DFT results

We ran DFT (PBEsol) on Cu3Al4 (C2/m) and found that its volume per atom is 13.6 Å³/atom.
We ran DFT (PBE) on GaAlAsSb (Pmm2) (-3% biaxial strain parallel to (001)) (remark: without LO-TO splitting) and found that its maximum zone-center phonon frequency (no LO-TO splitting) is 350 cm-1.
When Ba3HfSn2O9 (P4/mmm) (-1% biaxial strain parallel to (001)) is calculated with r2SCAN meta-GGA, the unit-cell parameter a is 4.109 Å, the cell parameter along the c axis is 12.47 Å, the calculated density is 7.661 g/cc, the avg. NN distance rNN is 2.229 Å, the distance from barium to the closest atom in its first coordination shell is 2.906 Å and the maximum first-shell bond length around barium is 2.936 Å.
When InAl2Sb3 (I-4m2) is calculated with HSE06 hybrid DFT, the theoretical min. direct gap is 1.490 eV.
We ran DFT (PBE) on BaAg2SnS4 (I222) (sheared by +4.5% between the [100] and [010] axes) and found that its direction-averaged hole mass mh (harmonic mean) is 0.466 m_e, its E_strain is 2.433 meV per atom and its τ is 0.659 GPa.
We ran GW (G0W0@PBE) on LaLuO3 (P3m1) (under 16 GPa) (remark: doubtful: the result may have an error that comes from the set-up or the analysis) and found that its theoretical min. direct gap is 4.814 eV. In the lab, LaLuO3 (Pnma) shows an optical gap of 5.6 eV (at an unstated temperature, on a single crystal).
We ran DFT (PBE) on GeSi3O8 (C2/m) (-3% biaxial strain in the (100) plane) and found that its maximum first-shell bond length around silicon is 1.878 Å and its out-of-plane strain normal to (100) is 2.949 %.
We ran WC on hexagonal FeGe (P6/mmm) (no spin) (remark: doubtful: it includes the strain energy of another functional's geometry) and found that its E − EFM (reference started ferromagnetic) is 186.7 meV per Fe atom.
When K2LiLuCl6 (R-3m) is calculated with DFT-LDA, the direction-averaged hole mass mh (harmonic mean) is 1.355 m_e.
When CrTiCN (Cm) (+3.6% biaxial strain parallel to (001)) is calculated with DFT (PBEsol), the net spin moment is 0.00 μB/atom.
We ran r2SCAN meta-GGA on cubic InN (+2% biaxial strain parallel to (111)) and found that its theoretical bandgap energy is 0.00 eV. As measured, unstrained InN (zincblende, F-43m) has a band gap of 0.61 eV (direct).
When SrMgHfZrO6 (Pmm2) (under 4 GPa) is calculated with PET-MAD-S 1.6 (machine-learned potential), the volume per atom is 13.8 Å³/atom.
When In4GaAlP6 (Pm) (-3% axial strain in the [100] direction) is calculated with DFT (PBE), the E_strain is 6.575 meV per atom and the uniaxial normal stress (compression negative) is -2.817 GPa.
When Ti3SiO4 (Imm2) is calculated with vdW-DF-cx, the DOS within ~0.2 eV of EF is 0.372 states/eV per atom.
When CoPd (R-3m) (+0.75% uniaxial strain along [0001]) is calculated with MEAM (force field), the volume per atom is 13.2 Å³/atom.
When a freestanding sheet of BiInS3 is calculated with HSE06@PBE, the electron affinity χ is 4.55 eV.
When IrNiGe (Amm2) is calculated with r2SCAN meta-GGA, the formation energy is -0.14 eV per atom.
When Hg6SSe5 (P3m1) (in the unit cell of Cd6SSe5) is calculated with DFT (PBEsol), the avg. NN distance rNN is 2.608 Å and the ⟨d⟩ from the Hg site to its 4 NNs is 2.620 Å.
We ran DFT (PBEsol) on TaWN2 (Amm2) and found that its DOS within ~0.4 eV of EF is 0.375 states/eV per atom.
When a sheet of Bi3SbTe6 (+3% biaxial strain in its plane) is calculated with HSE06 hybrid DFT, the ionization potential is 5.71 eV.
When NiFe (R-3m) (+1% biaxial strain in the (0001) plane) is calculated with SevenNet-0 (machine-learned potential), the volume per atom is 11.4 Å³/atom. Measurements on unstrained NiFe (P4/mmm) find a volume of 11.49 Å³/atom (diffraction).
We ran HSE06 hybrid DFT on a sheet of VSe2 (remark: doubtful) and found that its net spin moment is 0.36 μB/atom.
When Bi3Ge (Cm) is calculated with AM05, the volume per atom is 31.3 Å³/atom.
We ran optB86b-vdW on Ta2NbP3 (Amm2) and found that its DOS within ~0.2 eV of EF is 0.165 states/eV per atom.